First-principles data

Within WC, a thin (100)-oriented layer of ZrTiSi2 (about 8 Å thick (on the ordered crystal's own axes), with Nb for the outermost Ti) is found to have a calculated band gap Eg of 0.00 eV. The (100) surface of SnGeO4 [Cmmm, no. 65] (6.5 Å film) was studied in PBE0@PBE, where its calculated band gap Eg equals 3.25 eV. The (10-10) surface of palladium(II) selenide (PdSe) [P63/mmc, no. 194] (9.9 Å film) was studied in LDA, where its calculated band gap Eg equals 0.00 eV. Experimentally, PdSe (B34, P42/m) has a band gap of 0.2 eV (polycrystal, thermal gap, n-type). AgAlSSe [Cc, no. 9] was studied in PBE0@PBE, where its calculated band gap Eg equals 3.24 eV. bct silicon [I4/mmm, no. 139] was studied in HSE06, where its calculated band gap Eg equals 0.78 eV. As measured, Si (diamond structure, Fd-3m) has a band gap of 1.1 eV (0 K). Within PBE, the (10-10) surface of PdCo2 [P63/mmc, no. 194] (3.6 Å film) is found to have a calculated band gap Eg of 0.00 eV. Zn3HgS2Te2 [P3m1, no. 156] was studied in PBEsol, where its calculated band gap Eg equals 0.00 eV. Within PBEsol, the (001) surface of SnGe2O6 [C2/c, no. 15] (8.0 Å film) is found to have a calculated band gap Eg of 1.06 eV. Within LDA, the (11-20) surface of CdZnSe2 [P3m1, no. 156] (6.2 Å film) is found to have a calculated band gap Eg of 1.93 eV. In the lab, bulk CdZnSe2 (alloy, F-43m) shows a band gap of 2.1 eV (experimental value quoted from Adachi's 2009 compilation). Within LDA, the (010) surface of Fe2SbAsS2 [Pc, no. 7] (5.8 Å film) (remark: doubtful) is found to have a calculated band gap Eg of 0.17 eV. Within HSE06, cubic spinel zinc indium sulfide is found to have a calculated band gap Eg of 2.25 eV. Measurements on ZnIn2S4 (Fd-3m) find a band gap of 2.0 eV (powder, UV-vis absorption edge). Within PBE, the (11-20) surface of Hg4ZnS5 [R3m, no. 160] (8.3 Å film) is found to have a calculated band gap Eg of 0.94 eV. beta-TaNO [P21/c, no. 14] was studied in HSEsol, where its calculated band gap Eg equals 3.03 eV. In experiments on it, the band gap is 2.5 eV. ZrSn2S6 [C2/m, no. 12] was studied in GLLB-SC, where its calculated band gap Eg equals 1.67 eV. The (110) surface of SnPtS4 [Imma] (10.2 Å film) was studied in LDA, where its calculated band gap Eg equals 0.56 eV. The (110) surface of YAl2N3 [Cmc21, no. 36] (15.0 Å film) was studied in PBE, where its calculated band gap Eg equals 2.20 eV.